compound; symmetry; case; method; bulk modulus B0 [GPa]; lab value
Pd5Ag2ZnSn2; R-3m; -; DFT (r2SCAN); 139; -
LiI; I-43m; -; DFT-PBE; 10; LiI (NaCl structure, Fm-3m): bulk modulus 16.84 GPa (Murnaghan fit to 45 kbar, piston displacement compression)
CaWO4; I41/amd; -; DFT (r2SCAN); 81; CaWO4 (scheelite, I41/a): bulk modulus 77 GPa (powder, high-pressure X-ray diffraction)
BiNiO(BO3); Pnma; -; r²SCAN+U; 130; -
MnCr3N4; P-6m2; no spin; DFT-PBE; 355; -
RbK2PdF5; P4/mbm; -; DFT (r2SCAN); 31; -
Bi2CdO6; P-31m; -; r²SCAN+rVV10; 58; -
Ni10Cu3Al7; R-3m; -; DFT-PBE; 163; -